According to PBEsol+D3(BJ), a Na substitutional on Li (4-fold site) in ordered K$_{0.4}$Li$_{0.6}$I (C2/m) (sublattice concentration 1/9) (remark: doubtful: it includes the strain energy of another functional's geometry) has a substitutional energy of 0.1 eV. According to PET-OMAD-S (machine-learned potential), Sc$_2$Nb$_3$C$_4$ (C2/m) has a Voigt–Reuss–Hill shear modulus of 116.9 GPa, a Young's modulus E in the Hill approximation of 288.9 GPa, a Voigt-Reuss-Hill Poisson ratio ν$_{VRH}$ of 0.235, a polycrystalline P-wave velocity of 7.466 km/s, an isotropic aggregate V$_S$ of 4.392 km/s and a θ$_D$^el of 621.5 K. According to r2SCAN, a (10$\bar{1}$0) surface slab of Ba$_2$YS$_3$ (ca. 14 Å thick, in the ordered crystal's own setting) has a density of states N(E) averaged over approximately E$_F$ ± 0.2 eV of 0.297 states/eV per atom. At the WC level, PtAuGa$_2$ (Pmc2$_1$) (remark: doubtful: it includes the strain energy of another functional's geometry) shows an enthalpy of formation of -0.4 eV per atom. According to PBEsol, Fe$_6$IrPtAl$_8$ (I4/mmm) has a density of states N(E) averaged over approximately E$_F$ ± 0.4 eV of 0.839 states/eV per atom, a spin polarization near the Fermi level of -47.10 %, a largest local spin magnetic moment μ$_{spin}$ of 0.733 Bohr magnetons and an enthalpy of mixing ΔH$_{mix}$ from the P4/mmm end members Fe$_3$PtAl$_4$ and Fe$_3$IrAl$_4$ of -1.559 meV per atom. According to PBEsol, WCr$_2$(0 0 1) surface (I4/mmm) (d$_{slab}$ = 17.6 Å) has a net magnetization of 0.3 μB per atom. According to HSE06, Ca$_3$Zn(0 1 0) surface (Pnma) (d$_{slab}$ = 14.9 Å) (remark: doubtful: it includes the strain energy of another functional's geometry) has an E$_{surf}$ of 0.5 J m⁻². At the HSE06 level, a Cu substitutional on Au (site 2 of 3) in Au$_6$Si (P4/mmm) (sublattice concentration 1/24) shows a substitutional energy of -0.1 eV. Experimentally, ReSTe (F-43m) has a volume of 21.19 Å³/atom (diffraction). According to rVV10, ReSTe (P$\bar{1}$) has an atomic volume of 23 Å3/atom. According to HSE06, Ca$_3$Cu$_2$Al$_7$(1 0 0) surface (C2/m) (d$_{slab}$ = 13.5 Å) has a density of states N(E) averaged over approximately E$_F$ ± 0.2 eV of 0.359 states/eV per atom. At the r2SCAN+rVV10 level, a Ca substitutional on Cr in L12 CrPt$_3$ (sublattice concentration 1/8) (remark: doubtful) shows a total spin magnetic moment of the cell of 20.59 Bohr magnetons. At the DD-RSH-CAM level, an As substitutional on O in ZnAlNO (Pmc2$_1$) (sublattice concentration 1/8) shows a calculated occupied-unoccupied gap of 1.840 eV, a total spin magnetic moment of the cell of 1 Bohr magnetons and a largest local spin magnetic moment μ$_{spin}$ of 0.346 Bohr magnetons. According to optPBE-vdW, the neutral P self-interstitial in In$_3$P$_2$Sb (P3m1) (48-site supercell, all Δμ = 0 relative to the elemental phases) (remark: doubtful: it includes the strain energy of another functional's geometry) has a ΔE$_f$ of 2.5 eV. At the HISS level, Ag$_2$SeO$_4$ (Fddd) shows a calculated minimum direct band gap of 3.478 eV. According to PBEsol, a Hf substitutional on Ta in TiTaMoRu (F$\bar{4}$3m) (sublattice concentration 1/8) has a density of states N(E) averaged over approximately E$_F$ ± 0.4 eV of 0.693 states/eV per atom. At the GAM level, Cu$_3$AuAg$_6$ (C2) (remark: doubtful: the k-mesh, or the interpolation on it, may be too coarse) shows a density of states N(E) averaged over approximately E$_F$ ± 0.4 eV of 0.264 states/eV per atom. At the rVV10 level, Pd$_5$Au$_3$ (Cmmm) shows a calculated bandgap energy of 0.0 eV. According to HISS, TaMoFe$_4$ (P$\bar{3}$m1) has a calculated bandgap energy of 0.0 eV. At the r2SCAN level, Rb$_2$AgCrCl$_6$ (R$\bar{3}$) shows a unit-cell parameter a of 7.146 angstrom and a lattice parameter c of 17.44 angstrom. At the r2SCAN+rVV10+SOC level, Zr$_3$RuRh$_2$(10$\bar{1}$0) surface (P$\bar{3}$m1) (d$_{slab}$ = 11.9 Å) shows a calculated bandgap energy of 0.0 eV. According to TASK, TlCrVI$_6$ (P312) has a directional harmonic mean hole mass ⟨1/m$_h$*⟩⁻¹ of 2.090 m_0 and a largest local spin magnetic moment μ$_{spin}$ of 3.631 Bohr magnetons. At the HSE06 level, Hf$_3$CoGe$_2$(1 0 0) surface (Pnma) (d$_{slab}$ = 15.8 Å) shows a density of states N(E) averaged over approximately E$_F$ ± 0.2 eV of 0.455 states/eV per atom. At the PBEsol level, V substituting for Nb in NbB2 (P-3m1) (1 in 18) shows a substitutional energy of 0.3 eV. At the r2SCAN+rVV10 level, a Br substitutional on Cl (site 4 of 4) in W$_2$NCl$_8$ (P$\bar{1}$) (sublattice concentration 1/24) shows a density of states N(E) averaged over approximately E$_F$ ± 0.4 eV of 0.501 states/eV per atom. According to HISS+SOC, Cd$_2$Zn$_2$Se$_3$Te(11$\bar{2}$0) surface (R3m) (d$_{slab}$ = 8.4 Å) has an electron affinity of 3.7 eV. According to rev-vdW-DF2, Hf3TaS4Se4 (Cm) has a density of states N(E) averaged over approximately E$_F$ ± 0.4 eV of 0.285 states/eV per atom. According to SevenNet-l3i5 (machine-learned potential), an In substitutional on Sn in SrCaPd$_4$Sn$_2$ (P$\bar{6}$m2) (sublattice concentration 1/8) has a substitutional energy of 0.3 eV. At the PET-OMat-S (machine-learned potential) level, CaNi$_2$Ga$_2$ (P4/nmm) shows an enthalpy of formation of -0.4 eV per atom. According to BLYP, Fe$_3$Al(0001) surface (P6$_3$/mmc) (d$_{slab}$ = 10.3 Å) has a net magnetization of 1.7 μB per atom. At the PET-MAD-S 1.6 (machine-learned potential) level, Ta$_2$WMo$_2$(0 1 0) surface (Fmm2) (d$_{slab}$ = 4.6 Å) shows an E$_{surf}$ of 2.8 J m⁻². According to HSE06, a Zn substitutional on Al in Ta$_3$Ru$_4$Al (P4/mmm) (sublattice concentration 1/4) has a density of states N(E) averaged over approximately E$_F$ ± 0.4 eV of 0.392 states/eV per atom. At the r2SCAN level, Pt substituting for Co in Ti4CoAl3 (Cm) (1 in 5) shows a substitutional energy of -1.6 eV.